Crystal & Space group & System & Theory & Remark & Result & experiment \\
\hline
Al1 Ba2 Nb1 O6 & Fm-3m, #225 & (111) biaxial strain, ε_∥ = +2%, ε_⊥ = 0 & DFT (r2SCAN) & doubtful: the result may have an error that comes from the set-up or the analysis & hole eff. mass (directional harmonic avg.) 1.323 m₀ & - \\
Ni1 O1 & R-3m, #166 & uniaxially strained by +0.75% along [1-100] & DFT (PBEsol) & - & length of lattice vector a 2.938 angstrom; c 7.064 angstrom; theoretical density 7.083 g/cm3; mean nearest-neighbor separation 2.059 angstrom; distance from nickel to the closest atom in its first coordination shell 2.059 angstrom; largest Ni–ligand distance in the first coordination shell 2.065 angstrom & unstrained Ni1 O1 (trigonal, R-3m): density = 6.79 g/cm³ (296 K, X-ray density); unstrained Ni1 O1 (trigonally distorted rock salt, R-3m): a = 2.956, c = 7.228 Å (hexagonal setting, powder X-ray diffraction) \\
Cd1 U1 & P4/mmm, #123 & - & PET-OMat-S (machine-learned potential) & - & wavenumber of the lowest-lying optical phonon at the Brillouin zone centre (negative if imaginary) 90.31 1/cm & - \\
NpCl3 & P63/m & +1% uniaxial strain along [0001] & AM05+U & - & V/N 25.5 Å3/atom & unstrained NpCl3 (P63/m): volume = 25.36 Å³/atom (diffraction) \\